- CSe2 (space group Pbcn): GLLB-SC calculated minimum direct band gap 3.624 eV
- chalcopyrite CdGeAs₂: HSE06 hybrid DFT calculated minimum direct band gap 0.469 eV [experiment: band gap = 0.57 eV]
- ordered CdSnS₁.₅Se₀.₅ (space group No. 166): TASK calculated minimum direct band gap 1.114 eV
- Cd4 Ga6 O12 S1 (space group No. 217): DD-r²SCANH calculated minimum direct band gap 4.576 eV, 50th-percentile optical transition energy 11.13 eV